Computed values

With WC, we obtain for AuAg2In3 (Amm2) a formation enthalpy of -0.02 eV atom⁻¹.

With DFT-PBEsol, we obtain for PtNi3Ge2Si2 (Pm) a formation enthalpy of -0.51 eV atom⁻¹.

Calculations on K2MgHfO4 (C2/m) with DFT-PBEsol yield an effective mass of electrons of 0.75 mₑ.

With DFT-r2SCAN, we obtain for YbC6 (P63/mmc) (-2.25% biaxial strain in (0001), no Poisson relaxation) a calculated band-gap energy of 0.00 eV. In the lab, unstrained YbC6 (P63/mmc) shows a band gap of 0 eV (a metal, no gap).

With PBE+D3(BJ), we obtain for ZrSSe (P3m1) a cell volume per atom of 22.9 Å^3/atom.

Calculations on FeCo3Ni2 (P3m1) with EAM (force field) yield a lowest ω_opt(Γ) (< 0 if imaginary) of 31.42 cm⁻¹.

With DFT-r2SCAN, we obtain for ZnNiSb2 (P-3m1) (constrained to the AuNiSb2 lattice) a density of electronic states g(E) within roughly 0.2 eV on either side of the Fermi level of 0.401 states/eV per atom and a Fermi-surface average of vF of 6.037 10⁵ m/s.

Calculations on zinc-blende gallium arsenide (+0.75% biaxial strain parallel to (110)) with MACE-MPA-0 (machine-learned potential) yield a cell volume per atom of 23.9 Å^3/atom. In the lab, unstrained GaAs (F-43m) shows a volume of 22.59 Å³/atom (diffraction).

With DFT-PBE, we obtain for GaTaC2 (P3m1) (constrained to the GaVC2 lattice) a ⟨dNN⟩ of 1.983 Å and an average Ta-site bond length (4 nearest neighbors) of 2.018 Å.

With DFT-PBE, we obtain for fluorite-type chromium dihydride (remark: not the ground state) a cell volume per atom of 5.8 Å^3/atom.

With DFT (LDA), we obtain for ordered CdS0.6Se0.4 (R3m) (+3% biaxial strain parallel to (0001)) an E(ε) − E(0) of 13.86 meV atom⁻¹ and an average in-plane normal stress (+ tensile, − compressive) of 2.841 GPa.

With PET-OMat-S (machine-learned potential), we obtain for ordered Ge0.75Si0.25 (R3m) (remark: without LO-TO splitting) a highest-frequency Γ mode without LO–TO splitting of 382 cm⁻¹.

Calculations on In4Ga3AlN8 (P3m1) with DFT-PBEsol yield a cell volume per atom of 13.3 Å^3/atom.

With DFT-PBEsol, we obtain for LaLuO3 (P3m1) an elastic tensor component C13 of 90.56 GPa, an elastic tensor component C33 of 156.3 GPa, an elastic tensor component C44 of 71.02 GPa, an isotropic Poisson ratio (VRH) of 0.390, a polycrystalline longitudinal sound velocity of 4.609 km s⁻¹ and a polycrystalline transverse sound velocity of 1.957 km s⁻¹.

Calculations on ReSTe (R3m) (+2% biaxial strain in (0001), no Poisson relaxation) with r2SCAN+D3(BJ) yield a density of electronic states g(E) within roughly 0.2 eV on either side of the Fermi level of 0.886 states/eV per atom, a Fermi-surface average of vF of 2.543 10⁵ m/s, an E(ε) − E(0) of 6.837 meV atom⁻¹ and an average in-plane normal stress (+ tensile, − compressive) of 2.267 GPa.

Calculations on Ba3Hf2SnO9 (P-3m1) with MACE-MPA-0 (machine-learned potential) yield a cell volume per atom of 14.8 Å^3/atom.

Calculations on In2Al4NP5 (Cm) with DFT-PBEsol yield a cell volume per atom of 20.0 Å^3/atom.

Calculations on WAl4 (I4/m) (+2.4% biaxial strain in (100), no Poisson relaxation) with DFT-PBE yield a calculated band-gap energy of 0.00 eV.

Calculations on ordered In0.5Al0.5Sb (R-3m) with DFT (LDA) yield a density of electronic states g(E) within roughly 0.2 eV on either side of the Fermi level of 0.572 states/eV per atom and a Fermi-surface average of vF of 7.860 10⁵ m/s.

Calculations on ordered HgS0.5Te0.5 (P3m1) (+1% axial strain in the [0001] direction) with PW91 yield an E(ε) − E(0) of 0.494 meV atom⁻¹ and an axial stress under uniaxial loading (tensile positive) of 0.551 GPa.

With PET-OMat-S (machine-learned potential), we obtain for Ni3CoAl6 (P3m1) a formation enthalpy of -0.57 eV atom⁻¹.

Calculations on cubic lead hafnate (Pm-3m) with DFT-r2SCAN yield a cell volume per atom of 13.9 Å^3/atom. Measurements on PbHfO3 (Pbam) find a volume of 13.97 Å³/atom (diffraction).

With AM05, we obtain for V5B2Si T2 phase (+2% biaxial strain parallel to (001)) a density of electronic states g(E) within roughly 0.4 eV on either side of the Fermi level of 0.496 states/eV per atom, an E(ε) − E(0) of 14.24 meV atom⁻¹ and an average in-plane normal stress (+ tensile, − compressive) of 10.19 GPa.

Calculations on ordered Hf0.5Zr0.5N (P-6m2) (+0.8% biaxial strain parallel to (0001)) with DFT (LDA) yield a lattice strain Δd/d0 of the (0001) planes of -0.379 %.

With AM05, we obtain for body-centered cubic rubidium a density of electronic states g(E) within roughly 0.2 eV on either side of the Fermi level of 0.887 states/eV per atom and a Fermi-surface average of vF of 7.372 10⁵ m/s.

Calculations on Ag2MnV3O8 (P31c) with DFT-r2SCAN yield a magnetization M of 0.57 μ_B/atom.

Calculations on TaMoAs2Cl2 (Cm) with DFT (LDA) yield a calculated band-gap energy of 0.00 eV.

With DFT-PBE, we obtain for TiSiO4 (titanium orthosilicate) (F-43m) (remark: doubtful: it includes the strain energy of another functional's geometry) a formation enthalpy of -2.84 eV atom⁻¹.

Calculations on CrB (chromium monoboride) (Cmcm) (+1.6% biaxial strain parallel to (001)) with DFT-PBEsol yield a distance from chromium to the furthest atom in its first coordination sphere of 2.288 Å and a lattice strain Δd/d0 of the (001) planes of -0.884 %.

Calculations on AlB3N3P (P3m1) (at 0.5 gigapascals) with GFN1-xTB (tight binding) yield a cell volume per atom of 8.6 Å^3/atom.

With WC, we obtain for AuAg3 (P-6m2) a density of electronic states g(E) within roughly 0.2 eV on either side of the Fermi level of 0.272 states/eV per atom and a Fermi-surface average of vF of 13.19 10⁵ m/s.

With revPBE, we obtain for SnS2 (I-42d) an effective mass of electrons of 0.31 mₑ.